Calculated properties

r2SCAN meta-GGA run on orthorhombic Be2CdSSe2 (space group Cmc21), with the lattice vectors of Be2ZnSSe2 finished: calculated minimum direct energy gap = 3.376 eV
DFT-LDA run on monoclinic BiSbV2O8 (space group P2), (100) plane strained biaxially by +4.5% finished: calculated minimum direct energy gap = 2.521 eV
DFT (PBEsol) run on monoclinic Cu2SiS3 (space group Cc), [001] axis strained uniaxially by +3.6% finished: calculated minimum direct energy gap = 0.925 eV; vs expt.: unstrained Cu2SiS3 (Cc): band gap 2.56 eV (powder)
HSE06 hybrid DFT run on alpha-V2O5, (100) plane strained biaxially by +3% finished: calculated minimum direct energy gap = 3.838 eV; vs expt.: unstrained V2O5 (Pmmn): smallest direct gap 2.3 eV (powder, diffuse reflectance)
HSE06 hybrid DFT run on Au2GaAlO4 (space group P-6m2) finished: calculated minimum direct energy gap = 2.640 eV
HSE06 hybrid DFT run on orthorhombic RbHS (space group Cmcm), external pressure of 1.5 GPa finished: calculated minimum direct energy gap = 4.309 eV
PBE0 run on cubic LiScC (space group F-43m), [111] axis strained uniaxially by -2% finished: calculated minimum direct energy gap = 2.315 eV
r2SCAN meta-GGA run on trigonal CsKNaAs (space group P-3m1) finished: calculated minimum direct energy gap = 0.656 eV
M05 run on orthorhombic Al3BAs4 (space group Pmm2) finished: calculated minimum direct energy gap = 2.448 eV
HSE06+D3(BJ) run on trigonal Zr2SnS3Se3 (space group P3m1) finished: calculated minimum direct energy gap = 1.728 eV
DSH+SOC run on tetragonal BaCu2O2 (space group I41/amd) finished: calculated minimum direct energy gap = 3.403 eV
r2SCAN0 run on orthorhombic ordered Mg0.2Cd0.8S0.4Se0.6 (space group Imm2), (001) plane strained biaxially by +1.5% (remark: doubtful: the k-mesh, or the interpolation on it, may be too coarse) finished: calculated minimum direct energy gap = 2.861 eV
sX-LDA run on cubic ordered Sr0.75Ba0.25O (space group Pm-3m) finished: calculated minimum direct energy gap = 3.650 eV
HSE06 hybrid DFT run on LaCoH6 (space group R-3m) finished: calculated minimum direct energy gap = 3.437 eV
HISS run on tetragonal FeGa3 (space group P42/mnm), with the lattice vectors of OsGa3 finished: calculated minimum direct energy gap = 1.282 eV
DFT (PBEsol) run on ceria (CeO2), (110) plane strained biaxially by -4.5% finished: calculated minimum direct energy gap = 2.158 eV; vs expt.: unstrained CeO2 (fluorite, Fm-3m): smallest direct gap 3.37 eV (powder, diffuse reflectance)
HSE06 hybrid DFT run on zinc-blende GaSb (space group F-43m), at 4.5 GPa finished: calculated minimum direct energy gap = 1.392 eV; vs expt.: GaSb (zincblende, F-43m) at ambient pressure: band gap 0.81 eV (4 K)
r2SCAN meta-GGA run on Cs2NaLuBr6 (space group Fm-3m), on the lattice of Cs2NaLuCl6 finished: calculated minimum direct energy gap = 4.911 eV
DFT-LDA run on B3P2N (space group P3m1) finished: calculated minimum direct energy gap = 1.121 eV
DFT-LDA run on AlNH2 (space group P3m1), on the lattice of GaNH2 finished: calculated minimum direct energy gap = 4.682 eV
r2SCAN meta-GGA run on cubic LiAlC (space group F-43m) finished: calculated minimum direct energy gap = 3.850 eV
HSE06 hybrid DFT run on orthorhombic ordered Ga0.25In0.75As (space group Pmn21) finished: calculated minimum direct energy gap = 0.577 eV; vs expt.: Ga0.25In0.75As (alloy, F-43m): band gap 0.57 eV (13 K, photoluminescence)
vdW-DF-cx run on trigonal HfZrPtSe6 (space group P3m1) (remark: doubtful: the gap is so narrow that the bands may be crossed or inverted) finished: calculated minimum direct energy gap = 0.843 eV
M05 run on orthorhombic Mg2GaPN4 (space group Pmn21), (001) plane strained biaxially by -0.8% finished: calculated minimum direct energy gap = 5.375 eV